Formula	Space group	Case	measured	Functional	Remark	Result
InBiO2	P63/mmc	-2.4% biaxial strain in the (11-20) plane	-	r2SCAN	-	cell parameter a 3.314 angstrom; cell parameter along the c axis 13.48 angstrom; ρ 8.994 g/cm3; ⟨dNN⟩ 2.207 angstrom; shortest bond length from In to its first coordination sphere 2.165 angstrom; longest In–X distance (X = first-shell neighbor) 2.215 angstrom
ordered In0.5Ga0.5S	Pmn21, no. 31	-	-	r2SCAN	-	cell parameter a 3.796 angstrom; lattice constant b 10.14 angstrom; cell parameter along the c axis 4.761 angstrom; ρ 4.508 g/cm3; ⟨dNN⟩ 2.426 angstrom; shortest bond length from S to its first coordination sphere 2.325 angstrom
AgZrHfMg	P4mm, no. 99	-	-	r2SCAN+SOC	-	formation energy per atom -0.11 eV atom⁻¹
Zn3Hg2CdS6	Pmm2, no. 25	-	-	PBEsol+D3(BJ)	-	electron band mass 0.09 m_0
4H-SnS2	-	shear strain of +2.25% between the [1-100] and [11-20] directions	-	HSE06+D3	-	min. optical phonon freq. at Γ (imag. as negative) 19.05 cm-1
RhIr2ScB2	Cmmm, no. 65	-	-	HSE06	without LO-TO splitting	highest-frequency Γ mode without LO–TO splitting 688 cm-1
Cu3LiNi8	P-3m1, no. 164	-	-	PET-OMat-S (machine-learned potential)	-	θD from the mean sound velocity 450.3 K
CaB2C2	I4/mcm, no. 140	-	a = 5.373, c = 7.415 Å (X-ray powder diffraction)	r2SCAN	-	cell parameter a 5.346 angstrom; cell parameter along the c axis 7.391 angstrom; ρ 2.696 g/cm3; ⟨dNN⟩ 1.767 angstrom
ReCsCl6	R-3, no. 148	-	-	r2SCAN+D3(BJ)-ATM	-	formation energy per atom -1.30 eV atom⁻¹
Ga2NAs	P-4m2, no. 115	shear strain of +1.5% between the [110] and [001] directions	-	r2SCAN	-	theoretical band gap Eg 0.15 eV
ScTi2InN	P4/mmm	-	-	PBEsol+DMFT	-	long-time d-shell moment in the paramagnet (maximum over sites) 0.314 Bohr magnetons; maximum instantaneous local moment of a d shell 1.622 Bohr magnetons; ratio of the quasiparticle effective mass to the band mass 1.353
NaN3	R-3m, no. 166	-	-	HSE06+BSE	-	binding energy E_bind of the lowest momentum-direct exciton 4.005 eV; EX (lowest bright state) 4.970 eV
RhCdTlI6	P312, no. 149	-	-	HSE06	without LO-TO splitting	highest-frequency Γ mode without LO–TO splitting 206 cm-1
InAl3AsBi3	Amm2, no. 38	-	-	PBEsol	-	volume 30.9 Å^3/atom
ScCdAsSe	R3m, no. 160	-	-	PBEsol	-	hole effective mass mh* harmonically averaged over directions 1.614 m_0; G_VRH 9.83 GPa; isotropic Young's modulus in the Voigt–Reuss–Hill (VRH) scheme 27.81 GPa; elastic stiffness c11 70.13 GPa; elastic stiffness c12 47.49 GPa
zinc-blende CdSe	F-43m, no. 216	-	-	r2SCAN	-	largest normal-mode wavenumber at the simulation cell's Brillouin-zone center 162.8 cm-1
CdSiP2	I-42d	-	-	PBEsol	without LO-TO splitting	highest-frequency Γ mode without LO–TO splitting 476 cm-1
ordered Ba0.375Sr0.625Ge2	Pm, no. 6	-	-	PET-MAD-S 1.6 (machine-learned potential)	-	formation energy per atom -0.54 eV atom⁻¹
Mg3N2	P63/mmc, no. 194	biaxial ε∥ = +1%, (0001) plane	-	PBEsol	-	min. optical phonon freq. at Γ (imag. as negative) 139.1 cm-1; average lattice thermal conductivity at room temperature 9.341 W/m-K; κL perpendicular to c at room temperature 7.690 W/m-K; directionally averaged lattice thermal conductivity at room temperature without isotope scattering 9.496 W/m-K
ordered CdAs1.25P0.75	P2, no. 3	-	-	PET-OMAD-S (machine-learned potential)	-	volume 23.6 Å^3/atom
SiO2	C2, no. 5	biaxial ε∥ = -2.4%, (010) plane	unstrained SiO2 (P42/mnm): optical gap 8.75 eV (single crystal, 290 K, optical absorption threshold)	r2SCAN	-	theoretical Eg (direct) 6.490 eV
ZnCu3Sc2	P-3m1, no. 164	-	-	HISS+SOC	-	D(E) averaged from about 0.2 eV below to about 0.2 eV above EF 0.507 states/eV per atom
Al2Ta2Ti	P4/mbm, no. 127	-	-	PBEsol	-	min. optical phonon freq. at Γ (imag. as negative) 91.41 cm-1
Al4NiCuIr2	C222, no. 21	-	-	PBEsol+SOC	-	D(E) averaged from about 0.2 eV below to about 0.2 eV above EF 0.354 states/eV per atom